## wolframite-type MgMoO4 (P2/c), Si substituting for Mg, 12.5% Si
r2SCAN results
computed maximum bandgap in the neighbourhood of the Fermi energy: 2.249 eV
computed energy gap between occupied and unoccupied states: 0.236 eV
experiment: undoped MgMoO4 (C2/m): band gap 4.97 eV (single crystal, optical absorption edge)

## Zn3Hg2S5(010) (Imm2), 9.9 Å slab
HSE06 results
E_vac − E_CBM: 3.9 eV

## Hf2KCsTe4 (Pm)
LDA results
remark: doubtful: it includes the strain energy of another functional's geometry
KHfTe2–CsHfTe2 mixing energy (R3m endmembers as reference): 11.22 meV/atom

## alpha-lithia, Re_Li center, dopant: Re, 2.5%
PBEsol results
computed energy gap between occupied and unoccupied states: 0.473 eV

## PtBaTe(11-20) (P63/mmc), 9.2 Å slab
HSE06 results
E_vac − E_CBM: 2.9 eV

## AlCuNiTi(110) (F-43m), 10.4 Å slab
PBEsol results
workfunction: 4.3 eV

## B2 RuV, Bi_Ru center, 1/16 substitution
r2SCAN results
unit cell dimension a: 3.011 Å
average bond length at the dopant site (8 nearest neighbors): 2.690 Å
change in cell volume per atom: 2.531 %

## NiSiSe(010) (Pca21), 11.4 Å slab
r2SCAN results
⟨dNN⟩: 2.307 Å
slab thickness between the outermost nuclei: 10.04 Å
minimum interatomic distance: 2.276 Å

## Au5Sn (R32), Pt substituting for Sn, 25% Pt
LDA results
remark: doubtful
N(E) within ~0.4 eV of EF: 0.367 states/eV per atom

## Zr2Mg, (10-11)-cut slab, thickness of about 14 Å, with substitution of the outermost Mg by Cd
PBEsol results
⟨dNN⟩: 3.030 Å
thickness d from the bottommost to the topmost atom: 11.38 Å
nearest-neighbour distance from a substitution site to the rest of the slab: 3.108 Å

## InPd2Th2 (P4/mbm)
PBEsol results
formation energy from the elements: -0.8 eV per atom

## GaAl3P2As2 (P-4m2)
r2SCAN results
computed maximum bandgap in the neighbourhood of the Fermi energy: 1.842 eV
computed energy gap between occupied and unoccupied states: 1.842 eV

## Cs4F3Br (Pmmm)
LDA results
average volume per atom: 29 Å³ per atom

## Ir4Sc2Mg2B (I4/mmm), Cd_Mg center, 1/8 substitution
PBEsol results
ΔE_sub: 0.7 eV

## Sn4Ir4In2Ca(001) (I-42m), 14.5 Å slab
HSE06 results
computed electronic band gap: 0.0 eV

## Cr2TeO6, (001)-cut slab, thickness of about 9 Å, with substitution of the outermost O by S
PBEsol results
E_vac − E_CBM: 5.3 eV